DFT results

Calculations on chalcopyrite InCuS₂ in I4̄2d ((001) plane strained biaxially by +3%) with DFT (LDA) yield a V/N of 20.5 Å³/atom. Experiment gives unstrained InCuS2 (I-42d) a volume of 21.04 Å³/atom (diffraction).
Calculations on ordered HfTeSe₀.₅S₃.₅ in P1 with SevenNet-l3i5+D3(BJ) (machine-learned potential) yield a V/N of 22.7 Å³/atom.
With r2SCAN+SOC, we obtain for Ta₂Se₃ in P2₁/m ((010) plane strained biaxially by -1%) a V/N of 20.1 Å³/atom.
Calculations on VW₃GeSi₇ in P4mm with rVV10 yield a V/N of 13.9 Å³/atom.